Calculated properties

LiHf2 in P-3m1, (0001) surface by r2SCAN+rVV10 -> surface formation energy 0.47 J/m2
vacancy-ordered double perovskite Cl6Cs2Sn by HSE06 -> calculated bandgap energy 3.94 eV [experiment: optical gap = 4.4 eV (cubic vacancy-ordered perovskite, powder, optical absorption)]